trigonal Al₃PBiSb in P3m1 was studied in HSE06, where its theoretical bandgap energy equals 0.39 eV.

monoclinic zirconium cobalt silicide Zr₂CoSi₂ in C2/m (ε_[010] = +1.6%, uniaxial) was studied in HISS, where its theoretical bandgap energy equals 0.00 eV.

Within r²SCAN+SOC, YSc3In2N6 in P2/m is found to have a theoretical bandgap energy of 1.25 eV.

Within revM06, tetragonal ordered InAs₀.₈Sb₀.₂ in I4̄ (shear strain of +1.2% between the [001] and [110] directions) (remark: doubtful: the step to a band edge, which was taken from another method's bands, may not hold here) is found to have a theoretical bandgap energy of 1.53 eV.

Within B3PW91, monoclinic PbCd₂MgSSe₃ in Pm (in the MgCd₂HgSSe₃ lattice) is found to have a theoretical bandgap energy of 1.46 eV.

monoclinic barium cadmium bismuth arsenide Ba₄Cd₂BiAs₃ in Cm was studied in PBE0, where its theoretical bandgap energy equals 1.14 eV.

rhombohedral La-Pt-Ni-Ga compound LaPtNiGa in R3m was studied in r²SCAN+rVV10, where its theoretical bandgap energy equals 0.00 eV.

Within B1WC, hexagonal ordered Si₀.₅Sn₀.₅ in P6̄m2 (external pressure of 1 GPa) is found to have a theoretical bandgap energy of 0.86 eV.

Within HSE06, orthorhombic indium bismuth oxide InBiO₄ in Cmmm is found to have a theoretical bandgap energy of 0.67 eV.

Within r2SCAN, tetragonal Ti-Ir-Au compound TiIr₂Au in P4/mmm is found to have a theoretical bandgap energy of 0.00 eV.

Within HSE06, tetragonal lanthanum silver telluride LaAgTe in P4/nmm (ε_[100] = +1.5%, uniaxial) is found to have a theoretical bandgap energy of 0.00 eV.

Within r²SCAN+D3(BJ)-ATM, orthorhombic Zr-Rh-Pd-Cu compound ZrRhPdCu in Pmmm is found to have a theoretical bandgap energy of 0.00 eV.

hexagonal calcium niobium oxide Ca₄Nb₂O₉ in P6₃/m was studied in HSE06, where its theoretical bandgap energy equals 5.59 eV.

rhombohedral IrV₃GeSi₃ in R3 was studied in PBEsol+DMFT, where its theoretical bandgap energy equals 0.00 eV.

NbNiSi in I4/mmm (on the lattice of ZrNiSi) was studied in HSEsol+SOC, where its theoretical bandgap energy equals 0.00 eV.

FeSi2 in P4/mmm (-2% uniaxial strain along [001]) was studied in HSE06, where its theoretical bandgap energy equals 0.00 eV. As measured, unstrained FeSi2 (beta (orthorhombic), Cmce) has a band gap of 0.81 eV (single crystal, 4 K, optical transmission).

RbNa2CuS2 in I4/mmm was studied in DD-r²SCANH, where its theoretical bandgap energy equals 4.33 eV.

double perovskite MgBa₂TeO₆ was studied in DD-RSH-CAM, where its theoretical bandgap energy equals 5.56 eV.

Within HSE06, CaTaO3 in R3c is found to have a theoretical bandgap energy of 0.00 eV.

rhombohedral Al₂Ga₄BP₇ in R3m was studied in HSE06, where its theoretical bandgap energy equals 1.47 eV.

monoclinic ordered Mg₀.₈Zn₀.₂S₀.₄Te₀.₄Se₀.₂ in Cm was studied in HSE06, where its theoretical bandgap energy equals 2.83 eV.

Within r²SCAN+D3(BJ), rhombohedral ordered SrS₀.₅Te₀.₅ in R3m is found to have a theoretical bandgap energy of 2.05 eV.

Zr2CO in Pmma (on the lattice of Zr2CN) was studied in PBEsol, where its theoretical bandgap energy equals 0.00 eV.

Within r²SCAN+rVV10, monoclinic ScK₂SbTe₄ in P2/m is found to have a theoretical bandgap energy of 1.39 eV.